| crystal | symmetry | case | method | remark | result | observed |
|---|---|---|---|---|---|---|
| W3Ge2Si4 | Fmm2 | neutral Si vacancy (next to 4 Ge, 1 Si and 5 W), 27-atom cell, μi = μi(pure element) | PBEsol | - | formation enthalpy 2.21 eV | - |
| GaInPAs(010) | Pm | 14.2 Å slab | HSE06@PBE | - | calculated Eg 1.60 eV | - |
| InYN2(001) | I41/amd | 11.6 Å slab | PET-MAD-S 1.6 (machine-learned potential) | - | γ_surf 1.15 J m⁻² | - |
| rock-salt BaSe | Fm-3m | - | PBE | - | V/N 37.1 A^3/atom | volume = 35.94 Å³/atom (diffraction) |
| ZnCdSn2O6 | Cm | - | PBE | - | mean Zn–neighbor distance (4 nearest neighbors) 2.003 Å; mean Cd–neighbor distance (4 nearest neighbors) 2.241 Å | - |
| hexagonal close-packed aluminium | - | neutral N interstitial, calculated in a cell of 36 atoms | PBEsol | - | density of states within about 0.4 eV of the Fermi energy 0.403 states/eV per atom | - |
| carbon | Fmmm | P on a lattice site, 1 of 48 replaced | SCAN | doubtful: it includes the strain energy of another functional's geometry | energy of substitution 3.51 eV | - |
| Al2In2N3P(010) | Cm | 3.5 Å slab | RPBE+D3 | doubtful: it includes the strain energy of another functional's geometry | γ_surf 1.09 J m⁻² | - |
| TlMg2Ba(110) | Fm-3m | 8.1 Å slab | PBE+D3(BJ) | doubtful: it includes the strain energy of another functional's geometry | γ_surf 0.61 J m⁻² | - |
| ScSb3Se2Te4 | - | neutral Sb vacancy (site 3 of 3) in a sheet, 20-atom cell, μi = μi(pure element) | PBE | doubtful: the cell, or its vacuum, may be too small for this result | formation enthalpy 1.36 eV | - |
| W2CO | P3m1 | - | r2SCAN | doubtful: it includes the strain energy of another functional's geometry | heat of formation -0.24 eV atom⁻¹ | - |
| Zn3Sc(0001) | P63/mmc | 6.5 Å slab | PBEsol | doubtful | density of states within about 0.2 eV of the Fermi energy 0.301 states/eV per atom | - |
| Ge3Si2C | Imm2 | (100) surface, 5.4 Å film | PBEsol | - | γ_surf 0.94 J m⁻² | - |
| TiPdSi2 | Pmn21 | (100) surface, 3.9 Å film | WC | doubtful: it includes the strain energy of another functional's geometry | γ_surf 1.43 J m⁻² | - |
| Ti2HfSi3C6 | P31m | neutral Hf-on-Ti antisite, 36-atom cell, μi = μi(pure element) | PBEsol | doubtful: it includes the strain energy of another functional's geometry | formation enthalpy 0.41 eV | - |
| HfZrTaS6 | Cm | - | PBEsol | doubtful: it includes the strain energy of another functional's geometry | heat of formation -1.40 eV atom⁻¹ | - |
| α-cristobalite-like carbon dioxide(001) | - | 12.7 Å slab | r²SCAN+D3(BJ) | - | electron affinity (EA) 3.12 eV | - |
| Sn2S3Se | Cm | 2D sheet, thickness of 2 layers | PBE+D3(BJ) | doubtful | electron affinity (EA) 5.12 eV | - |
| HgCdTe2 | P3m1 | neutral Cd-on-Te antisite (next to 1 Cd and 3 Hg), 36-atom cell, μi = μi(pure element) | PET-OMat-S (machine-learned potential) | - | formation enthalpy 1.65 eV | - |
| In2Sc3N5(100) | C2/m | 4.6 Å slab | PBE | - | electron work function 5.03 eV | - |
| titanium disulphide(010) | Pca21 | 11.8 Å slab | r2SCAN | - | γ_surf 0.37 J m⁻² | - |
| CaBaF4(11-20) | R-3m | 4.1 Å slab | PBE0@PBE | - | calculated Eg 8.45 eV | - |
| zinc germanium dinitride(11-20) | P3m1 | 8.0 Å slab | PBEsol | doubtful: the gap is so narrow that the bands may be crossed or inverted | calculated minimum vertical band gap 0.052 eV | ZnGeN2 (Pna21): band gap = 3.4 eV (vapor-liquid-solid grown, photoluminescence) |
| Ta4CN | P-3m1 | neutral N vacancy, 24-atom cell, μi = μi(pure element) | optB88-vdW | doubtful: it includes the strain energy of another functional's geometry | formation enthalpy 3.52 eV | - |